{"formula": "AlB2N2As", "sg": "Fmm2", "xc": "rev-vdW-DF2", "calculated smallest direct gap [eV]": 1.136}
{"formula": "IrB", "sg": "Cmcm", "case": "+1.5% biaxial strain in the (010) plane", "xc": "PBEsol+D3(BJ)+SOC", "volume [Å³ per atom]": 10.9}
{"formula": "V2Sb", "sg": "I4/mmm", "xc": "HSE06", "density of states within about 0.2 eV of the Fermi level [states/eV per atom]": 0.654, "mean Fermi velocity [10⁵ m/s]": 5.238}
{"formula": "Ti2WSi3C6", "sg": "P3m1", "xc": "r²SCAN", "density of states within about 0.4 eV of the Fermi level [states/eV per atom]": 0.208}
{"formula": "Ir2NpSi2", "sg": "P4/nmm", "case": "+0.75% uniaxial strain along [001]", "xc": "GGA-PBEsol", "remark": "not the ground state", "net moment [μB per atom]": 0.69}
{"formula": "Al2Sc3Y3N8", "sg": "R3m", "xc": "HISS", "calculated smallest direct gap [eV]": 2.431, "hole mass (harmonic mean over directions) [m_e]": 0.450}
{"formula": "Cs2CoSeSF", "sg": "Cm", "xc": "PBEsol+DMFT", "largest lasting moment of a d shell in the paramagnet [μB]": 0.042, "largest instantaneous moment of a d shell [μB]": 1.333}
{"formula": "CuCoFe2B4", "sg": "Imm2", "case": "-1.6% uniaxial strain along [100]", "xc": "MACE-MPA-0 (machine-learned potential)", "energy relative to the unstrained cell [meV/atom]": 1.330, "uniaxial stress, positive in tension [GPa]": -3.381}
{"formula": "PbSrTe2", "sg": "P4/mmm", "xc": "SG4", "shear modulus (Hill average) [GPa]": 21.28, "Young's modulus (Hill average) [GPa]": 54.29, "elastic constant C11 [GPa]": 69.77, "elastic constant C12 [GPa]": 42.00, "elastic constant C13 [GPa]": 8.63}
{"formula": "BiSeI", "sg": "P21/m", "xc": "LDA", "volume [Å³ per atom]": 33.2, "lab value": "BiSeI (Pnma): volume 32.34 Å³/atom (293 K, diffraction)"}
{"formula": "C14H6Br2O2", "sg": "P-1", "case": "at 6 GPa", "xc": "r2SCAN+D3(BJ)", "volume [Å³ per atom]": 9.4, "lab value": "C14H6Br2O2 (P-1) at ambient pressure: volume 11.91 Å³/atom (100 K, diffraction)"}
{"formula": "PdCaPO6", "sg": "P312", "xc": "HSE06", "volume [Å³ per atom]": 11.4}
{"formula": "SnNi2Sb", "sg": "P-6m2", "xc": "LAK", "volume [Å³ per atom]": 17.9}
{"formula": "Sn2NiCoCa", "sg": "I-4m2", "xc": "GGA-PBEsol", "density [g/cm³]": 6.656, "mean distance to the nearest neighbour [Å]": 2.653, "lattice constant a [Å]": 4.249, "lattice constant c [Å]": 10.92, "mean distance from the Sn site to its 5 nearest neighbours [Å]": 2.564}
{"formula": "BiGaS", "sg": "R-3m", "xc": "rev-vdW-DF2", "energy of formation [eV per atom]": -0.31}
{"formula": "Cd5SeTe4", "sg": "I-4", "xc": "r²SCAN", "mean electron mass [electron masses]": 0.09}
{"formula": "CoRuMo", "sg": "P63/mmc", "case": "+2.25% uniaxial strain along [1-100]", "xc": "r²SCAN", "volume [Å³ per atom]": 13.2}
{"formula": "PdCo2Fe3", "sg": "P-3m1", "xc": "MACE-MPA-0 (machine-learned potential)", "elastic constant C44 [GPa]": 61.55, "Poisson's ratio (Hill average)": 0.341, "longitudinal speed of sound in a polycrystal [km/s]": 5.684, "transverse speed of sound in a polycrystal [km/s]": 2.789, "elastic Debye temperature [K]": 401.8}
{"formula": "hexagonal GaP", "case": "at 4 GPa", "xc": "r²SCAN", "remark": "doubtful", "mean electron mass [electron masses]": 0.32, "lab value": "GaP (F-43m): electron mass 0.25 m_e (n-type, cyclotron mass, B along [100], pulsed-field cyclotron resonance)"}
{"formula": "ordered HfSe0.75Te1.25", "case": "freestanding sheet, +1.5% biaxial strain in its plane", "xc": "GGA-PBEsol", "density of states within about 0.2 eV of the Fermi level [states/eV per atom]": 0.232, "energy relative to the unstrained cell [meV/atom]": 2.748, "mean in-plane stress, positive in tension [N/m]": 0.861}
{"formula": "ordered Mo1.5W0.5TiC3", "sg": "P-3m1", "xc": "optB86b-vdW", "density of states within about 0.4 eV of the Fermi level [states/eV per atom]": 0.469}
{"formula": "Zn4Pt5Co", "sg": "P4/mmm", "case": "+1% biaxial strain in the (001) plane", "xc": "SevenNet-0 (machine-learned potential)", "energy relative to the unstrained cell [meV/atom]": 1.189, "mean in-plane stress, positive in tension [GPa]": 1.236}
{"formula": "Se3Te2", "sg": "Cc", "xc": "rev-vdW-DF2", "hole mass (harmonic mean over directions) [m_e]": 0.844}
{"formula": "AlAuSiSe4", "sg": "I-4", "xc": "r²SCAN", "bulk modulus [GPa]": 43}